DFT results

formula; symmetry; case; functional; remark; result; experimental value
SnWO₅; Pm; -2.4% uniaxial strain along [001]; DFT (PBE); -; "strain energy Es 2.603 meV atom⁻¹; applied uniaxial stress (σ > 0 for tension) -2.229 GPa"; -
Ga₇AlP₆Sb₂; Pm; -; MACE-MPA-0 (machine-learned potential); without LO-TO splitting; highest-frequency Γ mode without LO–TO splitting 421 cm⁻¹; -
LaY₂LuO₆; P3m1; +4.5% uniaxial strain along [0001]; DFT (PBE); -; "strain energy Es 9.661 meV atom⁻¹; applied uniaxial stress (σ > 0 for tension) 5.018 GPa"; -
wurtzite InN; P63mc; -; DFT (r2SCAN); -; "polycrystalline shear modulus in the Voigt-Reuss-Hill approximation 56.50 GPa; VRH-averaged elastic modulus E 149.4 GPa; second-order elastic constant C11 223.2 GPa; second-order elastic constant C12 110.7 GPa; second-order elastic constant C13 91.41 GPa; second-order elastic constant C33 227.9 GPa"; "C12 = 104 GPa (298 K); InN (P63mc): C11 = 225 GPa (film, grazing-incidence inelastic x-ray scattering), C13 = 108 GPa (film, grazing-incidence inelastic x-ray scattering), C33 = 265 GPa (film, grazing-incidence inelastic x-ray scattering)"
Ni2InAs; Pmn21; -; DFT (r2SCAN); -; ΔHf -0.25 eV per atom; -
WNbS2Se2; P-6m2; -; PET-OMat-S (machine-learned potential); doubtful: it includes the strain energy of another functional's geometry; ΔHf -0.75 eV per atom; -
Ga₁₂P₆BiSb₄As; Cm; -; MACE-MPA-0 (machine-learned potential); -; ΔHf -0.22 eV per atom; -
Cd₃S₂Se; R3; -; HSE06@PBE; -; calculated energy gap 1.73 eV; -
AlNbC2; P63mc; -; DFT (PBEsol); -; "crystal density 4.652 g cm⁻³; mean nearest-neighbour (NN) spacing 2.021 angstrom; a-axis lattice constant 3.442 angstrom; unit cell dimension c 10.01 angstrom"; -
In6PAs5; Pm; +1.5% shear strain between [001] and [100]; DFT (PBEsol); -; calculated energy gap 0.00 eV; -
α-quartz-type ferric phosphate; -; -; DFT (r2SCAN); not the ground state; total magnetic moment per atom 0.83 μB per atom; -
ordered BeI₁.₂₅Br₀.₇₅; P1; -0.5% biaxial strain in the (001) plane; GLLB-SC; doubtful; mh* (harmonic average over directions) 2.919 m₀; -